Computed values

EuRu4Sb12 (space group Im-3)
functional: PBEsol
magnetization M: 0.38 μ_B/atom
experiment: saturation moment per atom 0.3647 μB (polycrystal, 2.1 K, magnetisation)

AgTlSe$_2$ (space group No. 162)
functional: r2SCANh
magnetization M: 0.08 μ_B/atom

Mn$_2$BaAs$_2$ (space group No. 139)
functional: PBE+U
remark: in its own antiferromagnetic order
magnetization M: 0.00 μ_B/atom

Ca$_4$GdO$_{10}$B$_3$ (space group No. 8)
functional: r2SCAN
magnetization M: 0.39 μ_B/atom

γ-Ni$_2$SiO$_4$
functional: PBEsol
remark: in its own antiferromagnetic order
magnetization M: 0.00 μ_B/atom

AuCu3-type Pt$_3$Lu
functional: optB86b-vdW
magnetization M: 0.00 μ_B/atom

ZrAu2 (space group I4/mmm)
functional: vdW-DF2
magnetization M: 0.08 μ_B/atom

cubic CoO (space group No. 225)
functional: r2SCAN+D4
remark: in its own antiferromagnetic order
magnetization M: 0.00 μ_B/atom

tetragonal Fe$_2$B
functional: RPBE
magnetization M: 1.31 μ_B/atom
experiment: saturation moment per atom 1.27 μB (0 K, absolute saturation)

FeTe2O5Br (space group P21/c)
functional: r2SCAN+D4
remark: in its own antiferromagnetic order
magnetization M: 0.00 μ_B/atom

Cr$_2$ZnO$_4$ (space group No. 227)
functional: BEEF-vdW
remark: in its own antiferromagnetic order
magnetization M: 0.00 μ_B/atom

Mn$_2$BaSb$_2$ (space group No. 139)
functional: PBEsol
remark: in its own antiferromagnetic order
magnetization M: 0.00 μ_B/atom

V (space group No. 229)
functional: AM05
magnetization M: 0.00 μ_B/atom

marcasite FeTe$_2$
functional: r2SCAN+rVV10
magnetization M: 0.00 μ_B/atom

Mn3Sn (space group P63/mmc)
functional: PBE0
remark: in its own antiferromagnetic order
magnetization M: 0.00 μ_B/atom

orthorhombic IrSi
functional: PBE+D3
magnetization M: 0.00 μ_B/atom

gamma-Ni$_{31}$Si$_{12}$
functional: vdW-DF-cx
magnetization M: 0.00 μ_B/atom

B27 FeB
functional: PBE0
magnetization M: 1.44 μ_B/atom
experiment: saturation moment per atom 0.549 μB (powder, magnetometry)

CeRu4P12 (space group Im-3)
functional: revPBE
magnetization M: 0.00 μ_B/atom

Pt$_2$B (space group No. 194)
functional: LAK
magnetization M: 0.00 μ_B/atom

fcc Ir
functional: optB86b-vdW
magnetization M: 0.00 μ_B/atom

gupeiite (Fe$_3$Si)
functional: r2SCAN+D4
magnetization M: 1.62 μ_B/atom
experiment: saturation moment per atom 1.27 μB (D0_3, 6.5 K, bulk, prepared at 800 C)

LuMnO3 (space group P63cm)
functional: LAK
remark: in its own antiferromagnetic order
magnetization M: 0.00 μ_B/atom

Ir$_3$La (space group No. 166)
functional: MS2
magnetization M: 0.00 μ_B/atom